CuCdAlS3 [Cm], -1% biaxial strain in the (001) plane / HSE06 / a-axis lattice constant 12.75 Å / cell parameter along the b axis 3.812 Å / cell length c 5.617 Å / D<sub>calc</sub> 4.028 g/cm³ / avg. NN distance r<sub>NN</sub> 2.299 Å / d<sub>min</sub>(Cd–first shell) 2.499 Å
Zr2AuZn [P4/mmm] / GGA-PBEsol / a-axis lattice constant 3.090 Å / cell length c 7.720 Å / D<sub>calc</sub> 10.02 g/cm³ / avg. NN distance r<sub>NN</sub> 2.895 Å
PtTe [Cmcm] / r²SCAN / a-axis lattice constant 5.390 Å / cell parameter along the b axis 7.600 Å / cell length c 4.355 Å / D<sub>calc</sub> 12.01 g/cm³ / avg. NN distance r<sub>NN</sub> 2.641 Å
In<sub>2</sub>GaP<sub>3</sub> [I-4m2], (001)-plane biaxial strain: -0.75% / r²SCAN / a-axis lattice constant 4.029 Å / cell length c 17.48 Å / D<sub>calc</sub> 4.594 g/cm³ / avg. NN distance r<sub>NN</sub> 2.463 Å / d<sub>min</sub>(Ga–first shell) 2.397 Å / d<sub>max</sub> from Ga to its first coordination shell 2.397 Å
PbCd<sub>3</sub>Se<sub>3</sub>Te [Pmm2], (010)-plane biaxial strain: -3% / r²SCAN / a-axis lattice constant 4.344 Å / cell parameter along the b axis 9.513 Å / cell length c 6.247 Å / D<sub>calc</sub> 5.846 g/cm³ / avg. NN distance r<sub>NN</sub> 2.698 Å / d<sub>min</sub>(Se–first shell) 2.627 Å
ordered MgSiP<sub>0.5</sub>Sb<sub>0.5</sub>As [C2], (001)-plane biaxial strain: -3% / r²SCAN / a-axis lattice constant 11.82 Å / cell parameter along the b axis 5.797 Å / cell length c 6.134 Å / D<sub>calc</sub> 3.623 g/cm³ / avg. NN distance r<sub>NN</sub> 2.369 Å / d<sub>min</sub>(P–first shell) 2.236 Å
Ti<sub>3</sub>InN [Cmmm] / r²SCAN / a-axis lattice constant 8.448 Å / cell parameter along the b axis 11.71 Å / cell length c 3.086 Å / D<sub>calc</sub> 5.924 g/cm³ / avg. NN distance r<sub>NN</sub> 2.233 Å [experiment: Ti3InN (cubic, Pm-3m): density = 6.15 g/cm³ (X-ray density)]
ordered Ge<sub>0.5</sub>Si<sub>2.5</sub>N<sub>4</sub> [F-43m], +1.6% [111] uniaxial strain / r²SCAN / a-axis lattice constant 7.842 Å / D<sub>calc</sub> 4.479 g/cm³ / avg. NN distance r<sub>NN</sub> 1.838 Å / d<sub>min</sub>(Ge–first shell) 1.849 Å / d<sub>max</sub> from Ge to its first coordination shell 1.869 Å / mean strain normal to the load axis -0.144 %
Ba2LaTaO6 [R-3] / r²SCAN / a-axis lattice constant 6.156 Å / cell length c 14.80 Å / D<sub>calc</sub> 7.079 g/cm³ / avg. NN distance r<sub>NN</sub> 2.184 Å
barium nickelate [P6<sub>3</sub>mc], +3% [11-20] uniaxial strain / GGA-PBEsol / a-axis lattice constant 5.586 Å / cell length c 4.784 Å / D<sub>calc</sub> 6.148 g/cm³ / avg. NN distance r<sub>NN</sub> 2.051 Å / d<sub>min</sub>(Ba–first shell) 2.784 Å / d<sub>max</sub> from Ba to its first coordination shell 3.581 Å [experiment: unstrained BaNiO3 (P63mc): a = 5.631, c = 4.808 Å (diffraction)]
Cu<sub>2</sub>AuSn<sub>2</sub> [P3m1], at a pressure of 3 GPa / r²SCAN / a-axis lattice constant 4.422 Å / cell length c 5.319 Å / D<sub>calc</sub> 10.35 g/cm³ / avg. NN distance r<sub>NN</sub> 2.606 Å / ⟨d<sub>NN</sub>⟩ (Cu site, 11-fold coordination) 2.782 Å
PtTiNb2S8 [P3m1] / r²SCAN+D3(BJ) / a-axis lattice constant 3.425 Å / cell length c 22.78 Å / D<sub>calc</sub> 4.916 g/cm³ / avg. NN distance r<sub>NN</sub> 2.438 Å / d<sub>min</sub>(Nb–first shell) 2.482 Å / d<sub>max</sub> from Nb to its first coordination shell 2.484 Å
Sr<sub>2</sub>HfS<sub>4</sub> [Pbam], -1% [010] uniaxial strain / r²SCAN / a-axis lattice constant 7.365 Å / cell parameter along the b axis 11.82 Å / cell length c 4.002 Å / D<sub>calc</sub> 4.593 g/cm³ / avg. NN distance r<sub>NN</sub> 2.658 Å / d<sub>min</sub>(S–first shell) 2.500 Å
SrRuO3 [I4/mcm], -1% uniaxial strain along [001] / r²SCAN / a-axis lattice constant 5.532 Å / cell length c 7.897 Å / D<sub>calc</sub> 6.505 g/cm³ / avg. NN distance r<sub>NN</sub> 2.094 Å / d<sub>min</sub>(O–first shell) 1.974 Å / d<sub>max</sub> from O to its first coordination shell 1.984 Å [experiment: unstrained SrRuO3 (orthorhombic perovskite, Pnma): density = 6518 kg/m³]
MgCu<sub>2</sub>GeSe<sub>4</sub> [I-42m], +1.5% [001] uniaxial strain / r²SCAN / a-axis lattice constant 5.688 Å / cell length c 11.23 Å / D<sub>calc</sub> 4.936 g/cm³ / avg. NN distance r<sub>NN</sub> 2.431 Å / d<sub>min</sub>(Cu–first shell) 2.412 Å / d<sub>max</sub> from Cu to its first coordination shell 2.412 Å
Mg6IrRh2Cu3 [C2/m], at 12 GPa / r²SCAN / a-axis lattice constant 8.494 Å / cell parameter along the b axis 6.005 Å / cell length c 6.632 Å / D<sub>calc</sub> 7.510 g/cm³ / avg. NN distance r<sub>NN</sub> 2.593 Å / d<sub>min</sub>(Mg–first shell) 2.590 Å
Ba<sub>4</sub>As [Pm-3m] / r²SCAN / a-axis lattice constant 6.564 Å / D<sub>calc</sub> 3.665 g/cm³ / avg. NN distance r<sub>NN</sub> 3.554 Å
silver(II) sulfate [P-1], (010)-plane biaxial strain: -1.5% / r²SCAN / a-axis lattice constant 4.641 Å / cell parameter along the b axis 4.788 Å / cell length c 8.090 Å / D<sub>calc</sub> 4.173 g/cm³ / avg. NN distance r<sub>NN</sub> 1.591 Å / d<sub>min</sub>(S–first shell) 1.474 Å
ordered In<sub>0.8</sub>Ga<sub>0.2</sub>P<sub>0.6</sub>Sb<sub>0.4</sub> [R3m], (11-20)-plane biaxial strain: -0.8% / r²SCAN / a-axis lattice constant 4.275 Å / cell length c 52.68 Å / D<sub>calc</sub> 5.134 g/cm³ / avg. NN distance r<sub>NN</sub> 2.576 Å / d<sub>min</sub>(Sb–first shell) 2.635 Å / d<sub>max</sub> from Sb to its first coordination shell 2.805 Å
HfPt<sub>2</sub>S<sub>2</sub>Se<sub>4</sub> [P3m1] / r²SCAN+D3(BJ) / a-axis lattice constant 3.675 Å / cell length c 16.82 Å / D<sub>calc</sub> 8.009 g/cm³ / avg. NN distance r<sub>NN</sub> 2.510 Å
aluminum vanadate [F-43m], at a pressure of 6 GPa / HSE06 / a-axis lattice constant 7.798 Å / D<sub>calc</sub> 1.988 g/cm³ / avg. NN distance r<sub>NN</sub> 1.675 Å / d<sub>min</sub>(O–first shell) 1.668 Å / d<sub>max</sub> from O to its first coordination shell 1.709 Å / ΔV/V<sub>0</sub> -4.895 %
Na3AlP2 [Ibam] / r²SCAN / a-axis lattice constant 6.758 Å / cell parameter along the b axis 13.20 Å / cell length c 6.003 Å / D<sub>calc</sub> 1.959 g/cm³ / avg. NN distance r<sub>NN</sub> 2.634 Å [experiment: a = 6.773, b = 13.194, c = 6.077 Å (diffraction, on the paper's own axes), density = 1.94 g/cm³ (orthorhombic, calculated from X-ray cell)]
rhodium trifluoride [R-3c] / r²SCAN / a-axis lattice constant 4.879 Å / cell length c 13.63 Å / D<sub>calc</sub> 5.670 g/cm³ / avg. NN distance r<sub>NN</sub> 1.985 Å / average distance d<sub>avg</sub> from Rh to the 6 nearest atoms 1.985 Å [experiment: a = 4.874, c = 13.579 Å (VF3 type)]
MoVS<sub>2</sub>Se<sub>2</sub> [P3m1], at a pressure of 3 GPa / r²SCAN+D3(BJ) / a-axis lattice constant 3.209 Å / cell length c 12.05 Å / D<sub>calc</sub> 5.700 g/cm³ / avg. NN distance r<sub>NN</sub> 2.407 Å / d<sub>min</sub>(Se–first shell) 2.469 Å / d<sub>max</sub> from Se to its first coordination shell 2.509 Å
Ta2TiSi2C5 [P3m1] / r²SCAN / a-axis lattice constant 3.238 Å / cell length c 13.62 Å / D<sub>calc</sub> 7.059 g/cm³ / avg. NN distance r<sub>NN</sub> 1.977 Å
Ti<sub>2</sub>GaN [R-3m] / r²SCAN / a-axis lattice constant 2.992 Å / cell length c 20.01 Å / D<sub>calc</sub> 5.764 g/cm³ / avg. NN distance r<sub>NN</sub> 2.254 Å / d<sub>min</sub>(N–first shell) 2.079 Å / d<sub>max</sub> from N to its first coordination shell 2.079 Å [experiment: Ti2GaN (hexagonal, P63/mmc): density = 5.75 g/cm³ (calculated from lattice parameters)]
hexagonal molybdenum ditelluride, (0001)-plane biaxial strain: -1% / r²SCAN+rVV10 / a-axis lattice constant 3.511 Å / cell length c 14.28 Å / D<sub>calc</sub> 7.651 g/cm³ / avg. NN distance r<sub>NN</sub> 2.717 Å / d<sub>min</sub>(Te–first shell) 2.717 Å / d<sub>max</sub> from Te to its first coordination shell 2.717 Å [experiment: unstrained MoTe2 (hexagonal, P63/mmc): density = 7.78 g/cm³ (powder, theoretical density from lattice constants); unstrained MoTe2 (trigonal prismatic coordination, P63/mmc): a = 3.517 Å]
BaAuAs [P-6m2] / r²SCAN / a-axis lattice constant 4.549 Å / cell length c 4.619 Å / D<sub>calc</sub> 8.208 g/cm³ / avg. NN distance r<sub>NN</sub> 2.917 Å / average distance d<sub>avg</sub> from Au to the 3 nearest atoms 2.627 Å
MnFeB<sub>2</sub> [Amm2] / r²SCAN / a-axis lattice constant 2.928 Å / cell parameter along the b axis 2.962 Å / cell length c 7.657 Å / D<sub>calc</sub> 6.621 g/cm³ / avg. NN distance r<sub>NN</sub> 1.977 Å / d<sub>min</sub>(Fe–first shell) 2.172 Å
MnGa [P2<sub>1</sub>3], at a pressure of 5 GPa / r²SCAN / a-axis lattice constant 4.800 Å / D<sub>calc</sub> 7.487 g/cm³ / avg. NN distance r<sub>NN</sub> 2.545 Å / d<sub>min</sub>(Mn–first shell) 2.545 Å / d<sub>max</sub> from Mn to its first coordination shell 2.959 Å / ΔV/V<sub>0</sub> -4.582 %
CaLaCuGa [F-43m] / r²SCAN / a-axis lattice constant 7.323 Å / D<sub>calc</sub> 5.282 g/cm³ / avg. NN distance r<sub>NN</sub> 3.171 Å
hafnium tungstate [P-3m1] / HSE06+D3 / a-axis lattice constant 5.843 Å / cell length c 6.191 Å / D<sub>calc</sub> 6.115 g/cm³ / avg. NN distance r<sub>NN</sub> 1.790 Å / average distance d<sub>avg</sub> from W to the 4 nearest atoms 1.775 Å